First-principles data

BiTeO4 (space group Cc), neutral V_Te center (3-fold site), cell size N_atoms = 24; DFT (LDA); theoretical largest eigenvalue gap in the neighborhood of the Fermi level 0.828 eV; theoretical E_gap (HOMO-LUMO) 0.185 eV
ordered SnPtS3.5Te0.5 (space group Cm); evGW0@r2SCAN; theoretical largest eigenvalue gap in the neighborhood of the Fermi level 1.447 eV; theoretical E_gap (HOMO-LUMO) 1.447 eV
Ca2NiTe4O10Cl2 (space group P-1); TM; theoretical largest eigenvalue gap in the neighborhood of the Fermi level 1.869 eV; theoretical E_gap (HOMO-LUMO) 1.869 eV
Ca2Ru3O8 (space group P1), Ir_Ru center (site 2 of 3), substitution level 1/6; r2SCANh; theoretical largest eigenvalue gap in the neighborhood of the Fermi level 1.141 eV; theoretical E_gap (HOMO-LUMO) 1.141 eV; net spin magnetic moment per cell 5 μ_B; maximum site-projected spin moment 1.298 μ_B
Sr2SiCN4 (space group C2/m); PBEsol+D3; theoretical largest eigenvalue gap in the neighborhood of the Fermi level 1.368 eV; theoretical E_gap (HOMO-LUMO) 1.368 eV
ordered W0.5Mo0.5SSe (space group Pmn21), Ga_W center, substitution level 1/4; DFT-HSE06; theoretical largest eigenvalue gap in the neighborhood of the Fermi level 0.306 eV; theoretical E_gap (HOMO-LUMO) 0.000 eV; vs measured: W0.5Mo0.5SSe (alloy, P63/mmc): optical gap = 1.74 eV (nanostructure, UV-Vis absorbance)
chalcopyrite copper aluminium ditelluride, In_Al center, substitution level 1/8; GW (G0W0 from r2SCAN); theoretical largest eigenvalue gap in the neighborhood of the Fermi level 1.586 eV; theoretical E_gap (HOMO-LUMO) 1.586 eV; vs measured: undoped CuAlTe2 (chalcopyrite, I-42d): band gap = 2.06 eV (300 K)
β-lutetium disilicate, Sc_Lu center, 16.7% Sc-doped; DFT-PBEsol; theoretical largest eigenvalue gap in the neighborhood of the Fermi level 4.715 eV; theoretical E_gap (HOMO-LUMO) 4.715 eV; vs measured: undoped Lu2Si2O7 (C2/m): optical gap = 7.15 eV (10 K, exciton peak in synchrotron VUV luminescence excitation)